DFT results

* IrIn₃ (space group No. 136): LDA density ρ 10.33 g/cc, ⟨d_NN⟩ 2.636 Å, a-axis length 6.951 Å, unit-cell parameter c 7.145 Å, mean distance d_avg of the 9 nearest atoms from the Ir site 2.732 Å [experimental value: a = 6.993, c = 7.191 Å (single crystal, single-crystal XRD)]
* orthorhombic Co₂Si: r2SCAN magnetization M 0.49 μB/atom